yttrium fluoroselenide in P4/nmm, #129; DFT (PBEsol); lowest optical-branch frequency at the BZ center (negative for an imaginary mode) 98.53 1/cm
Cd2Zn3SeSTe3 in Cm, #8; r2SCAN meta-GGA; electron band mass 0.12 m₀
Sr2ZnNAs in P21/m, #11, (100) surface, t_film = 13.0 Å; r2SCAN meta-GGA; CBM depth below vacuum 1.44 eV
Cd5S2Se2Te in Cm, #8, (010) surface, t_film = 8.6 Å; HSE06 hybrid DFT; VBM depth below vacuum 6.28 eV
sodium ozonide in Imm2, #44, (010) surface, t_film = 10.8 Å; DFT (PBEsol); calculated electronic band gap 0.00 eV
Zr2TaSe6 in C2/m, #12; HSE06+D3(BJ); density of states within about 0.2 eV of the Fermi energy 0.260 states/eV per atom
IrPtCo6Ni2 in Pm, #6; HSEsol; total magnetic moment per atom 1.43 Bohr magnetons per atom
barium metaniobate in Pbam, #55; HISS; calculated largest spacing between adjacent energy levels near the Fermi level 4.882 eV; calculated highest occupied to lowest unoccupied eigenvalue gap 4.882 eV [measured: BaNb2O6 (C2221): band gap = 3.84 eV (powder, diffuse reflectance)]
Cu3AsTe4 in I-42m, #121, As_Te⁰ center, supercell of 32 atoms; r2SCAN meta-GGA; density of states within about 0.4 eV of the Fermi energy 0.403 states/eV per atom
Sc2Zr2Ag in I4/mmm, #139, V_Zr⁰ center, supercell of 25 atoms; HSE06 hybrid DFT; density of states within about 0.4 eV of the Fermi energy 0.915 states/eV per atom
Ir2PdNi in R-3m; vdW-DF-cx; density of states within about 0.2 eV of the Fermi energy 1.349 states/eV per atom; average band velocity magnitude at EF 3.614 10⁵ m/s
Fe2Co2Ni in I4mm, #107, (100) surface, t_film = 6.1 Å; HSEsol; calculated electronic band gap 0.00 eV
Al2GeS in I-42d, #122; DFT (PBEsol); θD from elastic constants 388.9 K
Ru2B3 in P63/mmc, #194, Pd_Ru center, Pd doping level: 6.25%; DFT (PBEsol); density of states within about 0.4 eV of the Fermi energy 0.235 states/eV per atom
TaPdZn2 in P4/mmm, #123, Zn_Ta⁰ center, 32-site supercell, all Δμ = 0 relative to the elemental phases; r2SCAN+SOC; energy of formation 0.41 eV
Ti6CN2O3 in P-1, neutral Ti vacancy (next to 1 C, 2 N and 3 O), 36-atom cell, from the pure elements; r2SCAN meta-GGA; energy of formation 1.62 eV